Li2BaZrO4 in I-42m
functional: r2SCAN
formation enthalpy: -2.86 eV/atom

hexagonal palladium monotelluride, +1% biaxial strain in the (0001) plane, other dimensions held
functional: TPSS
theoretical band gap: 0.00 eV
experiment: unstrained PdTe (P63/mmc): band gap = 0 eV (a metal, no gap)

ε-iron monosilicide, +2% biaxial strain in the (001) plane
functional: PET-MAD-S 1.6 (machine-learned potential)
remark: without LO-TO splitting
ω_max(Γ): 455 cm⁻¹
experiment: unstrained FeSi (cubic B20, P213): highest zone-centre phonon = 454 cm⁻¹ (single crystal, 4 K, far-infrared reflectivity)

BaPtP in P6̄m2
functional: HSE06
volume per atom: 24.1 Å^3/atom